Ni [Fm-3m] by GGA-PBE => V/N 10.9 A^3/atom; vs experiment: volume = 10.94 Å³/atom (293 K, diffraction)
monoclinic GeSiCSn [Cm, #8], -0.75% biaxial strain in the (001) plane by PET-MAD-S 1.6 (machine-learned potential) => V/N 18.1 A^3/atom
orthorhombic PtPdGe2 [Pmn21, #31] by SevenNet-0 (machine-learned potential) => V/N 16.7 A^3/atom
orthorhombic Ag5CuSn2 [Pmm2, #25], -3% uniaxial strain along [100] by GGA-PBE => V/N 18.6 A^3/atom